Calculated properties

At the PBEsol level, La<sub>4</sub>PdZnO<sub>8</sub> (space group C2/m) (remark: doubtful: it includes the strain energy of another functional's geometry) shows a formation energy of -2.67 eV/atom.

According to LAK, YPt4B (space group P6/mmm) (remark: doubtful: it includes the strain energy of another functional's geometry) has a formation energy of -0.80 eV/atom.

According to PBEsol, MgZn<sub>2</sub>O<sub>3</sub> (space group I-4m2) has a formation energy of -1.89 eV/atom.

At the vdW-DF-cx level, chalcopyrite CuAlS<sub>2</sub> shows a formation energy of -0.92 eV/atom.

At the LDA level, cubic CsPbBr<sub>3</sub> shows a formation energy of -1.55 eV/atom.

According to MACE-MPA-0 (machine-learned potential), Ti<sub>2</sub>WN<sub>3</sub> (space group P-3m1) has a formation energy of -1.19 eV/atom.

According to AM05, MgSiN<sub>2</sub> (space group R-3m) has a formation energy of -1.18 eV/atom.

According to LDA, HfMoN (space group P3m1) has a formation energy of -1.22 eV/atom.

At the optB88-vdW level, WC-type TaAs shows a formation energy of -0.48 eV/atom.

At the PBEsol level, BaNb<sub>2</sub>O<sub>6</sub> (space group P4/mmm) shows a formation energy of -2.94 eV/atom.

According to r2SCAN+rVV10, HfTaTiO<sub>6</sub> (space group Imm2) (remark: doubtful: it includes the strain energy of another functional's geometry) has a formation energy of -3.32 eV/atom.

According to PBE+U, LiPtNiF<sub>6</sub> (space group P4<sub>2</sub>nm) has a formation energy of -2.13 eV/atom.

At the PBE level, CaZnAsI (space group Pmm2) shows a formation energy of -0.75 eV/atom.

According to rev-vdW-DF2, ordered SnS<sub>0.6</sub>Se<sub>1.4</sub> (space group Cm) has a formation energy of -0.35 eV/atom.

At the MACE-MPA-0 (machine-learned potential) level, MgCd2Se3 (space group I-4m2) shows a formation energy of -0.84 eV/atom.

At the PBEsol level, Ba<sub>3</sub>Y<sub>2</sub>O<sub>6</sub> (space group I4/mmm) shows a formation energy of -3.03 eV/atom.

At the PBE+D3(BJ) level, ordered InSe<sub>0.25</sub>S<sub>0.75</sub> (space group P-6m2) shows a formation energy of -0.57 eV/atom.

At the TPSS level, SnO2 (space group P6222) (remark: doubtful: it includes the strain energy of another functional's geometry) shows a formation energy of -1.26 eV/atom. In the lab, SnO2 (P42/mnm) shows a formation enthalpy of -579 kJ/mol (298 K).

At the AM05 level, FeCoNi2 (space group I-4m2) (remark: doubtful: it includes the strain energy of another functional's geometry) shows a formation energy of 0.00 eV/atom.

According to PW91, Sr<sub>2</sub>HfPbO<sub>6</sub> (space group P4/mmm) (remark: doubtful: it includes the strain energy of another functional's geometry) has a formation energy of -2.56 eV/atom.

According to PET-MAD-S 1.6 (machine-learned potential), B1 ZnSe has a formation energy of -0.55 eV/atom. Experimentally, ZnSe (F-43m) has a formation enthalpy of -163 kJ/mol (298 K).

At the PBEsol level, GeTaCSn (space group P3m1) shows a formation energy of 0.75 eV/atom.

At the vdW-DF-cx level, ordered Si<sub>0.5</sub>Ge<sub>0.125</sub>Sn<sub>0.375</sub> (space group Cm) (remark: doubtful: it includes the strain energy of another functional's geometry) shows a formation energy of 0.14 eV/atom.

According to r2SCAN, Sn3SiGe2O12 (space group P2) (remark: doubtful: it includes the strain energy of another functional's geometry) has a formation energy of -1.80 eV/atom.

According to PBE, Hf<sub>2</sub>Zr<sub>3</sub>VN<sub>6</sub> (space group C2) (remark: doubtful: it includes the strain energy of another functional's geometry) has a formation energy of -1.79 eV/atom.

At the LDA level, CuScO<sub>2</sub> (space group P-6m2) shows a formation energy of -2.40 eV/atom.

At the MS2 level, TiMoS5 (space group Pm) (remark: doubtful: it includes the strain energy of another functional's geometry) shows a formation energy of -0.47 eV/atom.

According to PBEsol, YErV<sub>2</sub>O<sub>8</sub> (space group I-4) has a formation energy of -3.04 eV/atom.

At the BLYP level, TaTi<sub>3</sub>Si<sub>2</sub>Ge<sub>2</sub> (space group Pmmm) shows a formation energy of -0.21 eV/atom.

At the optB86b-vdW level, TaWN<sub>2</sub> (space group Pmm2) (Pmm2 order with 33% unlike pairs) (remark: doubtful: it includes the strain energy of another functional's geometry) shows a formation energy of -0.83 eV/atom.

At the PBE+D3 level, Bi<sub>6</sub>S<sub>2</sub>Se<sub>3</sub>Te<sub>4</sub> (space group Cm) shows a formation energy of -0.30 eV/atom.

According to revPBE, HfTiO4 (space group P-4m2) has a formation energy of -3.06 eV/atom. Measurements on HfTiO4 (orthorhombic alpha-PbO2 type, disordered, Pbcn) find a formation enthalpy of -2034 kJ/mol (powder, 298 K, oxide-melt solution calorimetry with tabulated oxide enthalpies).